Simulation summary

Ag (Fm-3m, cubic) | DFT-r2SCAN | volume: 17.3 Å³/atom [lab value: volume 17.05 Å³/atom (293 K, diffraction)]
MnPt5 (Cmmm), (131) surface | RPBE | adsorption energy of H by RPBE: -0.34 eV | adsorption energy of CH3 by RPBE: 1.26 eV | adsorption energy of H less that of CH3 by RPBE: -1.60 eV
LuCoAl (Amm2, orthorhombic) | DFT-r2SCAN (remark: the magnetic order is undecided) | largest atomic moment: 1.65 μB | magnetisation: 0.00 T | size of the spin polarisation at Fermi level: 0.00 % | lead of parallel spins over the best other order: -2 meV per magnetic atom
K3Au5Pb (Imma), (001) surface | DFT-r2SCAN | work function: 3.10 eV
beta-GeTe, (100) slab | r2SCAN+rVV10 | ionization potential: 4.40 eV
chalcopyrite MgSiSb2 | r2SCAN+rVV10 | shear modulus: 22 GPa | Young's modulus: 58 GPa
(H3O)4HfNbF12 (P-1) | r2SCAN+rVV10 (remark: the magnetic order is undecided) | magnetic moment: 0.03 μB/atom
Ag3BiTe4 (C2/m, monoclinic), (110) slab | r2SCAN+rVV10 (remark: perhaps lowered by a distortion) | surface energy: 0.43 J/m2
U2Tc (Fmmm) | r2SCAN+rVV10 | formation energy: -0.10 eV/atom
Y4C5 (P2/m, monoclinic), spin-restricted | DFT-r2SCAN | density: 4.77 g/cm³ | cohesive energy: 6.53 eV/atom | states at Fermi level: 0.275 per eV per atom
BiIn(BO3)2 (C2, monoclinic) | G0W0 with the Bethe-Salpeter equation (from r2SCAN) | energy of the lowest direct exciton by G0W0 and the Bethe-Salpeter equation: 5.43 eV | computed binding energy of the exciton that the optical gap counts: 0.89 eV
Y2Ni2Al (Immm) | DFT-r2SCAN | magnetic moment: 0.00 μB/atom
perovskite LaVO3 (Pnma, orthorhombic) | DFT-r2SCAN | density: 6.56 g/cm³ | energy above competing phases: -53 meV/atom | cohesive energy: 6.71 eV/atom
Dy2Ir3Al9 (Cmcm, orthorhombic) | DFT-r2SCAN | volume: 16.5 Å³/atom
Ca2ZrO4 (Pbam), interstitial Li | r2SCAN, against HSE06's band edges | defect's donor level, below the conduction-band bottom: 0.86 eV | defect's deepest level, from the nearer band edge: 0.86 eV
PrAgAl (Imm2) | DFT-r2SCAN (remark: 4f moments left out) | magnetic moment: 0.00 μB/atom